First-principles data

compound	symmetry	functional	result	experiment
Rb2Mg5As4	Cmcm	HSE	calculated least direct gap 2.12 eV; calculated band gap with spin-orbit coupling 2.05 eV	-
As4Ba2Mg2U	#12	HSE	calculated least direct gap 0.94 eV	-
CeCsO7Ta2	#123	HSE	calculated least direct gap 2.81 eV	-
CsBS2	R-3c	HSE	calculated least direct gap 3.85 eV; calculated band gap with spin-orbit coupling 3.85 eV	-
C6H6BClO2	#14	HSE	calculated least direct gap 4.71 eV; calculated band gap with spin-orbit coupling 4.71 eV	-
F6KNa2V	#14	HSE	calculated least direct gap 3.71 eV	-
Rb2AgBrF8	Immm	r²SCAN	calculated least direct gap 1.47 eV	-
BaP3	#14	HSE	calculated least direct gap 2.16 eV; calculated band gap with spin-orbit coupling 2.05 eV	-
CsSnI3	P4/mbm	HSE	calculated least direct gap 0.71 eV; calculated band gap with spin-orbit coupling 0.46 eV; calculated least direct gap with spin-orbit coupling 0.46 eV	-
Ca5Co2Sc2O12	C2	HSE	calculated least direct gap 3.14 eV	-
Tl2LaPuSe4	P2/m	HSE	calculated least direct gap 2.21 eV	-
Bi5LaO9	#8	HSE	calculated least direct gap 2.28 eV; calculated band gap with spin-orbit coupling 2.22 eV; calculated least direct gap with spin-orbit coupling 2.22 eV	-
BaBi4Mg5	#164	GW (G0W0@r²SCAN)	calculated least direct gap 0.92 eV; quasiparticle weight at valence top 0.77; quasiparticle weight at conduction bottom 0.77	-
O19Y2Zr8	#115	GW (G0W0@r²SCAN)	calculated least direct gap 4.02 eV; quasiparticle weight at valence top 0.77; quasiparticle weight at conduction bottom 0.84; calculated band gap with spin-orbit coupling 3.87 eV; calculated least direct gap with spin-orbit coupling 4.02 eV	Zr0.8Y0.2O1.9 (alloy, Fm-3m): optical gap 6.0 eV (direct allowed transition fit; aerosol-assisted CVD film, Tauc plot)
Fe2I8RbTl	#12	HSE	calculated least direct gap 2.19 eV; calculated band gap with spin-orbit coupling 1.99 eV	-
La4Cu6MnS10	P-1	HSE	calculated least direct gap 2.64 eV	-
CsF7GeRb2	#127	r²SCAN	calculated least direct gap 5.46 eV	-
F8V2Zr	#12	HSE	calculated least direct gap 3.10 eV	-
BaAtF	P4/nmm	HSE	calculated least direct gap 4.58 eV; calculated band gap with spin-orbit coupling 3.64 eV; calculated least direct gap with spin-orbit coupling 3.64 eV	-
MgTe	P4/nmm	r²SCAN+rVV10	calculated least direct gap 2.34 eV; calculated band gap with spin-orbit coupling 2.16 eV	MgTe (F-43m): band gap 3.6 eV
Cs2Te2Zn	#72	HSE	calculated least direct gap 3.11 eV; calculated band gap with spin-orbit coupling 2.83 eV; calculated least direct gap with spin-orbit coupling 2.86 eV	-
F12Li3Na3Ti2	#2	HSE	calculated least direct gap 3.34 eV	-
TlVO3	Pbcm	HSE	calculated least direct gap 4.08 eV; calculated band gap with spin-orbit coupling 3.99 eV; calculated least direct gap with spin-orbit coupling 4.06 eV	-
Bi4Cl2Ru	#87	r²SCAN+rVV10	calculated least direct gap 0.70 eV; calculated band gap with spin-orbit coupling 0.74 eV	-